Simulation summary

* Fe2Ga3Mn (space group P4/mmm): r2SCAN largest site-resolved magnetic moment 3.24 Bohr magnetons, μ0M 0.00 T, unsigned degree of spin polarisation at EF 0.00 %, energetic preference for ferromagnetism over the lowest-lying alternative ordering -96 meV per magnetic atom
* CuV(PO4)2 (space group P21/m): r²SCAN+U largest site-resolved magnetic moment 0.84 Bohr magnetons, μ0M 0.00 T, energetic preference for ferromagnetism over the lowest-lying alternative ordering -5 meV per magnetic atom
* Fe2O5Te (space group P21/c): r²SCAN+U largest site-resolved magnetic moment 3.95 Bohr magnetons, μ0M 0.00 T, energetic preference for ferromagnetism over the lowest-lying alternative ordering -128 meV per magnetic atom
* copper(II) chloride (space group P-1): r²SCAN+rVV10 largest site-resolved magnetic moment 0.51 Bohr magnetons, μ0M 0.00 T, energetic preference for ferromagnetism over the lowest-lying alternative ordering -65 meV per magnetic atom [lab value: CuCl2 (monoclinic layered, C2/m): ordered moment = 0.5 μB (for Cu, 2 K, neutron powder diffraction)]
* Co2NiV (space group R-3m): PBEsol (remark: the magnetic order is undecided) largest site-resolved magnetic moment 0.39 Bohr magnetons, μ0M 0.18 T, unsigned degree of spin polarisation at EF 5 %
* Al10Fe2La (space group Cmcm): r2SCAN largest site-resolved magnetic moment 1.30 Bohr magnetons, μ0M 0.00 T, unsigned degree of spin polarisation at EF 0.00 %, energetic preference for ferromagnetism over the lowest-lying alternative ordering -15 meV per magnetic atom
* O6Ru2Y (space group P-31m): r2SCAN largest site-resolved magnetic moment 1.34 Bohr magnetons, μ0M 0.00 T, energetic preference for ferromagnetism over the lowest-lying alternative ordering -13 meV per magnetic atom
* langbeinite-type Mn2O12S3Tl2: r²SCAN+U (remark: the magnetic order is undecided) largest site-resolved magnetic moment 4.31 Bohr magnetons, μ0M 0.00 T, energetic preference for ferromagnetism over the lowest-lying alternative ordering -3 meV per magnetic atom
* Al6Fe5 (space group I4/mmm): r²SCAN+rVV10 largest site-resolved magnetic moment 2.20 Bohr magnetons, μ0M 0.00 T, unsigned degree of spin polarisation at EF 0.00 %, energetic preference for ferromagnetism over the lowest-lying alternative ordering -61 meV per magnetic atom
* Br9K3Mo2 (space group P63/m): r²SCAN+U+rVV10 largest site-resolved magnetic moment 2.23 Bohr magnetons, μ0M 0.00 T, energetic preference for ferromagnetism over the lowest-lying alternative ordering -43 meV per magnetic atom
* InNi2Ti3 (space group P4/mmm): r2SCAN largest site-resolved magnetic moment 0.80 Bohr magnetons, μ0M 0.00 T, unsigned degree of spin polarisation at EF 0.00 %, energetic preference for ferromagnetism over the lowest-lying alternative ordering -9 meV per magnetic atom
* BaCoFO4P (space group P212121): r²SCAN+U+rVV10 largest site-resolved magnetic moment 2.58 Bohr magnetons, μ0M 0.00 T, energetic preference for ferromagnetism over the lowest-lying alternative ordering -5 meV per magnetic atom
* Ge2MnO7Sr2 melilite: r²SCAN+U largest site-resolved magnetic moment 4.04 Bohr magnetons, μ0M 0.00 T, energetic preference for ferromagnetism over the lowest-lying alternative ordering -2 meV per magnetic atom [lab value: ordered moment = 3.99 μB (for Mn, 2.5 K, neutron powder diffraction)]
* CaVSi2O6 (space group C2/c): r²SCAN+U largest site-resolved magnetic moment 2.23 Bohr magnetons, μ0M 0.00 T, energetic preference for ferromagnetism over the lowest-lying alternative ordering -71 meV per magnetic atom
* FeZrSbO6 (space group P21/c): r2SCAN largest site-resolved magnetic moment 3.83 Bohr magnetons, μ0M 0.00 T, energetic preference for ferromagnetism over the lowest-lying alternative ordering -71 meV per magnetic atom
* Pa2Pd2Sn (space group Cmmm): r2SCAN largest site-resolved magnetic moment 0.74 Bohr magnetons, μ0M 0.00 T, unsigned degree of spin polarisation at EF 0.00 %, energetic preference for ferromagnetism over the lowest-lying alternative ordering -65 meV per magnetic atom
* FePd6Ta (space group P4/mmm): r2SCAN largest site-resolved magnetic moment 3.60 Bohr magnetons, μ0M 0.00 T, unsigned degree of spin polarisation at EF 0.00 %, energetic preference for ferromagnetism over the lowest-lying alternative ordering -42 meV per magnetic atom
* Y2S (space group P4/nmm): r2SCAN largest site-resolved magnetic moment 0.12 Bohr magnetons, μ0M 0.00 T, unsigned degree of spin polarisation at EF 0.00 %, energetic preference for ferromagnetism over the lowest-lying alternative ordering -7 meV per magnetic atom
* Cr5O14Sr5 (space group R-3m): r²SCAN+U largest site-resolved magnetic moment 2.30 Bohr magnetons, μ0M 0.00 T, unsigned degree of spin polarisation at EF 99 %, energetic preference for ferromagnetism over the lowest-lying alternative ordering -68 meV per magnetic atom
* RhSc5 (space group C2/m): r2SCAN (remark: the magnetic order is undecided) largest site-resolved magnetic moment 0.41 Bohr magnetons, μ0M 0.00 T, unsigned degree of spin polarisation at EF 0.00 %, energetic preference for ferromagnetism over the lowest-lying alternative ordering -4 meV per magnetic atom
* FeO6PdSr2 (space group P21/c): r²SCAN+U largest site-resolved magnetic moment 3.76 Bohr magnetons, μ0M 0.00 T, unsigned degree of spin polarisation at EF 0.00 %, energetic preference for ferromagnetism over the lowest-lying alternative ordering -49 meV per magnetic atom
* Cl4GdLi (space group I41/a): r2SCAN (remark: the magnetic order is undecided) largest site-resolved magnetic moment 6.97 Bohr magnetons, μ0M 0.59 T, energetic preference for ferromagnetism over the lowest-lying alternative ordering 0.0 meV per magnetic atom
* β-chromium(II) diphosphate: r²SCAN+U largest site-resolved magnetic moment 3.12 Bohr magnetons, μ0M 0.00 T, energetic preference for ferromagnetism over the lowest-lying alternative ordering -7 meV per magnetic atom
* Fe13Mn3 (space group Amm2): r2SCAN largest site-resolved magnetic moment 3.53 Bohr magnetons, μ0M 2.21 T, unsigned degree of spin polarisation at EF 47 %, energetic preference for ferromagnetism over the lowest-lying alternative ordering -9 meV per magnetic atom
* ZnFe2V3O11 (space group P-1): r²SCAN+U largest site-resolved magnetic moment 3.86 Bohr magnetons, μ0M 0.00 T, energetic preference for ferromagnetism over the lowest-lying alternative ordering -6 meV per magnetic atom
* rutile-type iron(II) fluoride: r²SCAN+U largest site-resolved magnetic moment 3.45 Bohr magnetons, μ0M 0.00 T, energetic preference for ferromagnetism over the lowest-lying alternative ordering -19 meV per magnetic atom [lab value: ordered moment = 3.93 μB (rutile, single crystal, for Fe, high-energy nonresonant magnetic x-ray diffraction); FeF2 (amorphous): saturation moment per atom = 1.3 μB (film, approximate; saturated at high field, below 21 K, magnetization)]
* K5NaNi5(P2O7)4 (space group P1): r²SCAN+U (remark: the magnetic order is undecided) largest site-resolved magnetic moment 1.73 Bohr magnetons, μ0M 0.04 T, energetic preference for ferromagnetism over the lowest-lying alternative ordering -1 meV per magnetic atom
* B2CoO6Sr2 (space group C2/m): r2SCAN largest site-resolved magnetic moment 2.57 Bohr magnetons, μ0M 0.00 T, energetic preference for ferromagnetism over the lowest-lying alternative ordering -11 meV per magnetic atom
* C3Th4 (space group R-3m): r²SCAN+rVV10 largest site-resolved magnetic moment 0.04 Bohr magnetons, unsigned degree of spin polarisation at EF 17 %
* Fe4Ni15Al (space group P4/mmm): r2SCAN largest site-resolved magnetic moment 3.19 Bohr magnetons, μ0M 1.20 T, unsigned degree of spin polarisation at EF 48 %, energetic preference for ferromagnetism over the lowest-lying alternative ordering 7 meV per magnetic atom
* H2Li3O16P4V2 (space group P1): r²SCAN+U (remark: the magnetic order is undecided) largest site-resolved magnetic moment 1.53 Bohr magnetons, μ0M 0.13 T, energetic preference for ferromagnetism over the lowest-lying alternative ordering 1 meV per magnetic atom
* CrLi4O6Sb (space group C2): r²SCAN+U largest site-resolved magnetic moment 2.44 Bohr magnetons, μ0M 0.00 T, energetic preference for ferromagnetism over the lowest-lying alternative ordering -4 meV per magnetic atom